First-principles data

Li₃PO₄ (lithium phosphate) (I-42m, tetragonal)
functional: DFT-r2SCAN
remark: without LO-TO splitting
highest Γ-point phonon frequency: 1010 cm^-1
measured: Li3PO4 (Pnma): highest zone-centre phonon 1153 cm⁻¹ (powder, infrared absorption)